Pt$_2$Cu$_{13}$ in P-1, triclinic, (100) surface plane, 10.6 Å slab
functional: DFT (r2SCAN)
DOS near E$_F$ (about ±0.2 eV): 0.345 states/eV per atom

Cs$_4$Mg$_2$Pb$_2$AsP$_3$ in Fmm2, orthorhombic
functional: DFT (r2SCAN)
V/N: 33.4 Å^3/atom

Mg$_4$IrPdIn$_2$ in P-6m2, hexagonal, $\mathrm{V_{Mg}}^{0}$ center (next to 3 In, 1 Ir, 4 Mg and 3 Pd), calculated in a cell of 32 atoms
functional: DFT-PBEsol
DOS near E$_F$ (about ±0.4 eV): 0.440 states/eV per atom

Ta2O5 in Pmmn, Mn substituting for Ta, 25% Mn
functional: mTASK
theoretical energy separation between the highest filled and lowest empty states: 0.067 eV

Ti$_3$Nb$_3$GeSi$_2$ in P-62m, hexagonal, (10-10) surface plane, 11.8 Å slab
functional: rev-vdW-DF2
remark: doubtful: it includes the strain energy of another functional's geometry
surface energy γ: 2.72 J m-2

BaHAt in P4/nmm, (100) surface, 9.4 Å film
functional: PET-MAD-S 1.6 (machine-learned potential)
surface energy γ: 0.34 J m-2

Hf$_2$Ni$_2$Zn$_3$ in C2/m, monoclinic
functional: PBEsol+DMFT
largest long-lived d-shell local moment in the paramagnetic state: 0.046 Bohr magnetons
highest instantaneous on-site magnetic moment of the d electrons: 0.996 Bohr magnetons
mass enhancement m*/m: 1.068

AgSn$_2$Bi in P2$_1$/m, monoclinic, (010) surface plane, 13.0 Å slab
functional: DFT (r2SCAN)
DOS near E$_F$ (about ±0.2 eV): 0.574 states/eV per atom

CuAgBiO$_4$ in P-1, triclinic
functional: vdW-DF-cx
DOS near E$_F$ (about ±0.4 eV): 0.474 states/eV per atom
maximum site-projected spin moment: 0.001 Bohr magnetons

Rb$_2$AgBiCl$_6$ in I4/m, tetragonal, (100) surface plane, 14.6 Å slab
functional: HISS
VBM depth below vacuum: 7.11 eV

TiVSn in I4/mmm, (001) surface, 21.4 Å film
functional: DFT-PBEsol
surface energy γ: 1.03 J m-2

MgLaNi4 in F-43m, neutral La vacancy, 24-atom cell
functional: DFT-PBEsol
DOS near E$_F$ (about ±0.4 eV): 0.974 states/eV per atom

Ti5Nb2Au in I4/mmm, neutral Ti vacancy (next to 2 Au, 4 Nb and 2 Ti), 32-atom cell
functional: r2SCAN+SOC
DOS near E$_F$ (about ±0.4 eV): 1.285 states/eV per atom

CaCuIn in P-62m, hexagonal, (10-10) surface plane, 12.7 Å slab
functional: DFT (LDA)
electron work function: 2.99 eV

Zr$_5$Sb$_3$Se in P6$_3$/mcm, hexagonal, $\mathrm{P_{Se}}$ center, on 1 of 4 sublattice sites
functional: DFT (r2SCAN)
lattice parameter a: 8.532 Å
lattice constant c: 6.128 Å
avg. dopant–NN distance (6 neighbors): 2.600 Å
ΔV/V (per-atom volumes): -0.403 %

RbNaO in P4/nmm, tetragonal, (100) surface plane, 10.1 Å slab
functional: BLYP+D3(BJ)
conduction band minimum below the vacuum level: 0.41 eV

Sn$_5$Se$_4$ in P2$_1$/c, monoclinic, (010) surface plane, 11.4 Å slab
functional: DFT (LDA)
remark: doubtful: it includes the strain energy of another functional's geometry
surface energy γ: 0.54 J m-2

NdAgSn in P63mc
functional: DFT (r2SCAN)
total magnetic moment per atom: 1.13 Bohr magnetons per atom

Sr2Mg6Sn3 in P-62m
functional: PET-MAD-S 1.6 (machine-learned potential)
polycrystalline shear modulus in the Voigt-Reuss-Hill approximation: 22.65 GPa
Young's modulus (Voigt–Reuss–Hill average): 55.65 GPa
second-order elastic constant C$_{11}$: 64.39 GPa
second-order elastic constant C$_{12}$: 21.77 GPa
second-order elastic constant C$_{13}$: 15.34 GPa
second-order elastic constant C$_{33}$: 73.59 GPa

L21 HfNi$_2$Al, $\mathrm{Ga_{Hf}}$ center, on 1 of 8 sublattice sites
functional: DFT (r2SCAN)
lattice parameter a: 6.012 Å
avg. dopant–NN distance (8 neighbors): 2.499 Å
ΔV/V (per-atom volumes): -1.504 %

Cu$_2$GeS$_3$ in Cmc2$_1$, orthorhombic, (110) surface plane, 11.1 Å slab
functional: hybrid DFT (HSE06)
theoretical min. direct gap: 2.008 eV
measured: bulk Cu2GeS3 (Cc): band gap = 1.59 eV (exciton photoluminescence)

La$_2$Rh$_2$Au in P4/mbm, tetragonal, (100) surface plane, 7.4 Å slab
functional: HSEsol+SOC
DOS near E$_F$ (about ±0.2 eV): 0.531 states/eV per atom

Hf5Te4 in I4/m, (110) surface, 15.0 Å film
functional: rev-vdW-DF2
DOS near E$_F$ (about ±0.2 eV): 0.542 states/eV per atom

Cs2OsO2F4 in C2/m, neutral F interstitial, 36-atom cell
functional: SOGGA11-X
remark: doubtful
theoretical width of the largest electronic gap close to E$_F$: 2.185 eV

Ti$_2$VSn$_2$S$_{10}$ in C2/m, monoclinic, free-standing 2D crystal, 1 monolayer
functional: r2SCAN+D3(BJ)
mean nearest-neighbour distance: 2.417 Å
height difference Δz between the highest and lowest atoms: 3.180 Å
lattice parameter a: 3.518 Å
cell length b: 30.28 Å

BaScAuSe$_3$ in P2$_1$/m, monoclinic
functional: r2SCAN+SOC
remark: doubtful: it includes the strain energy of another functional's geometry
enthalpy of formation: -1.61 eV atom⁻¹

PdS in P4$_2$/mmc, tetragonal, (101) surface plane, 12.1 Å slab
functional: TASK
VBM depth below vacuum: 5.51 eV

Ba$_2$Ag$_3$In$_6$ in P-62m, hexagonal
functional: PET-OMAD-S (machine-learned potential)
second-order elastic constant C$_{44}$: 16.31 GPa
Poisson's ratio ν$_H$ in the Hill approximation: 0.336
longitudinal wave speed c$_L$ in a polycrystal: 3.046 km/s
polycrystalline transverse sound velocity: 1.515 km/s
elastic-constant Debye temperature T$_D$: 168.9 K

Ba$_6$PtAu$_2$Zn in R3, rhombohedral, $\mathrm{V_{Au}}^{0}$ center (next to 1 Zn), 30-atom cell, μ$_i$ = μ$_i$(pure element)
functional: DFT-PBEsol
ΔE$_f$: 1.36 eV

BaPd$_3$Ga$_4$ in P4/mmm, tetragonal, $\mathrm{Al_{Ga}}$ center, on 1 of 16 sublattice sites
functional: DFT (r2SCAN)
substitution energy E$_{sub}$: -0.19 eV

Ru$_2$CuAl$_3$ in P4/mmm, tetragonal
functional: hybrid DFT (HSE06)
DOS near E$_F$ (about ±0.2 eV): 0.212 states/eV per atom

Mg$_3$BN$_3$ in P4/mmm, tetragonal, $\mathrm{V_{Mg}}^{0}$ center (4-fold site), calculated in a cell of 56 atoms
functional: r2SCAN+rVV10
cell spin magnetic moment: 2 Bohr magnetons
maximum site-projected spin moment: 0.314 Bohr magnetons